With HSE06, we obtain for the Ca_Sr defect in SrAl4O7 (C2/c, #15) (1-in-4 replacement) a computed widest gap near the Fermi level of 5.593 eV and a computed gap between filled and empty levels of 5.593 eV. In the lab, SrAl4O7 (C2/c) shows an optical gap of 5.11 eV (powder, doped with 15% Dy3+, combustion synthesis, UV absorption).
With rVV10, we obtain for the Re_Ga defect (site 2 of 2) in γ-GaSe (doped with 7.14% rhenium) a computed widest gap near the Fermi level of 0.335 eV and a computed gap between filled and empty levels of 0.335 eV. Experiment gives undoped GaSe (R3m) a band gap of 2.01 eV (295 K, photoluminescence peak).
With PBEsol, we obtain for Sb substituting for Mg in chalcopyrite MgSiP2 (I-42d) (1 in 16) (remark: doubtful: the moment doesn't fit the electron count, so bands are partly filled on this k-mesh) a computed widest gap near the Fermi level of 0.287 eV and a computed gap between filled and empty levels of 0.000 eV. In the lab, undoped MgSiP2 (chalcopyrite, I-42d) shows a band gap of 2.03 eV.
With HSE06, we obtain for the Au_Hg defect in stannite Cu2HgSiTe4 (1-in-5 replacement) a computed widest gap near the Fermi level of 0.787 eV and a computed gap between filled and empty levels of 0.000 eV.